compound  symmetry  system  measured  method  remark  largest spin moment on one atom [μB]
monoclinic MgMn₂Cl₆  C2/m  -  -  r2SCAN+rVV10  not the ground state  4.566
trigonal CaMn₂Bi₂  P3̄m1  -  ordered moment 3.85 μB (trigonal CaAl2Si2-type, for Mn, neutron diffraction)  TM  -  4.092
NiAs-type BaO  -  substitutional As impurity at the O site (AsO), on 1 of 24 sublattice sites  -  DFT-PBEsol  doubtful: two programs disagree under PBEsol  0.508
(110) cubic LiNbFeSn surface  F4̄3m  4.3 Å thick film  -  DFT-r2SCAN  -  2.846